{"formula": "ordered AlAs0.5P0.5", "sg": "R-3m", "xc": "r2SCAN meta-GGA", "resistivity times mean free path, ρλ (mean over directions) [10⁻¹⁶ Ω m²]": 16.41, "resistivity times mean free path, ρλ (in the basal plane) [10⁻¹⁶ Ω m²]": 15.19, "resistivity times mean free path, ρλ (along c) [10⁻¹⁶ Ω m²]": 19.56, "Poisson's ratio (Hill average)": 0.262, "longitudinal speed of sound in a polycrystal [km/s]": 6.703, "transverse speed of sound in a polycrystal [km/s]": 3.807}
{"formula": "rock-salt LiBr", "sg": "Fm-3m", "xc": "DFT-LDA", "volume [Å³/atom]": 19, "experimental value": "volume = 20.81 Å³/atom (diffraction)"}